C8H2ClIN2S2Se2 (Pc): theory against experiment

Volume
- calculated, r²SCAN+rVV10: 16.44 Å³/atom
- expt.: 17.50 Å³/atom (293 K, diffraction)